As measured, ZnS (F-43m) has a highest zone-centre phonon of 276.9 cm⁻¹ (inelastic neutron scattering at room temperature). At the DFT-PBEsol level, zinc-blende ZnS (remark: without LO-TO splitting) shows an ω_max(Γ) of 280 cm^-1.